PET-OMat-S (machine-learned potential) predicts that zinc-blende CdS (space group F-43m) has a volume of 26.1 Å³/atom. Experiment gives it a volume of 24.81 Å³/atom (diffraction).
r2SCAN+D3(BJ)-ATM predicts that the MnP-type palladium monogermanide(001) surface (9.3 Å thick film) (remark: doubtful) has a density of states within about 0.2 eV of the Fermi level of 0.453 states/eV per atom.
PBE+D3(BJ) gives a two-dimensional crystal of Sc2BiSbSe4Te2 (space group No. 8) (2L) a mean distance to the nearest neighbour of 2.797 Å, a height between the outermost atoms of 16.45 Å and a mean spacing of the layers of 9.710 Å.
DFT-PBEsol gives Hf3InN4 (space group No. 221) a density of states within about 0.4 eV of the Fermi level of 0.273 states/eV per atom.
DFT-PBE gives the B3 zinc oxide(110) surface (8.2 Å thick film) an ionization energy of 5.96 eV. Experimentally, ZnO (P63mc) has an ionisation energy of 7.3 eV (n-type, photoelectric emission).
RPBE+D3 gives the (110) surface of CdO (space group F-43m) (7.3 Å film) (remark: doubtful: it includes the strain energy of another functional's geometry) a surface energy of 0.90 J/m2. When CdO (Fm-3m) is measured, the mean surface energy is 0.5 J/m² (rough surface enthalpy from heat of dissolution of powder, heat of solution calorimetry).
DFT (LDA) predicts that the tetragonal diiron boride(101) surface (4.8 Å thick film) has a net magnetic moment of 1.44 μB/atom.
WC predicts that the (001) face of galena (lead sulfide) (space group No. 225) (11.8 Å thick film) has an ionization energy of 4.39 eV. Experiment gives PbS (Fm-3m) an ionisation energy of 5 eV (photoemission threshold).